Cu2 P1 (Fm-3m) | OFR2 | formation energy from the elements -0.1 eV per atom
As2 La1 Ni1 Pd1 (I-4m2), (110) plane strained biaxially by +1.5% | rev-vdW-DF2 | atomic volume 19 Å³/atom
B2 Pb1 S2 Se2 (C2) | PET-OMAD-S (machine-learned potential) | K_0 47 GPa
Mg2 Pt3 W1 (P4/mmm) | HSE | electronic density of states near the Fermi level (within about 0.2 eV) 0.292 states/eV per atom
hcp In | BEEF-vdW | bulk resistivity × MFP, c direction 6.278 10⁻¹⁶ Ω m²
BaZn2Sn3 (P6/mmm) | TM (remark: doubtful) | electronic density of states near the Fermi level (within about 0.2 eV) 0.375 states/eV per atom
NbAu2 (Immm) | GGA-PBEsol | atomic volume 17 Å³/atom [experimental value: NbAu2 (P6/mmm): volume = 16.89 Å³/atom (diffraction)]
Mo1 Se3 (P6322) | r²SCAN (remark: doubtful: the cell's symmetry or starting geometry may have kept it from a lower structure) | crystallographic density D_x 5.919 g/cm³ | mean nearest-neighbour distance 2.479 Å | unit cell dimension a 6.299 Å | lattice parameter c 5.435 Å | average first-shell bond length around the Se site 2.479 Å
Ca3 La2 (R-3m), external pressure of 6 GPa | GGA-PBEsol (remark: without LO-TO splitting) | highest optical phonon frequency at Γ 196 1/cm
Heusler MnPd2Ge (Fm-3m) | HSE | electronic density of states near the Fermi level (within about 0.2 eV) 0.330 states/eV per atom | spin polarization ratio near the Fermi energy -4.16 % | largest atomic spin magnetic moment 4.426 Bohr magnetons
At1 Cl1 H8 N2 (F-43m), external pressure of 3 GPa | BEEF-vdW | atomic volume 11 Å³/atom
C6 Si3 Ta2 Zr1 (P3m1) | MACE-MPA-0 (machine-learned potential) | formation energy from the elements 0.0 eV per atom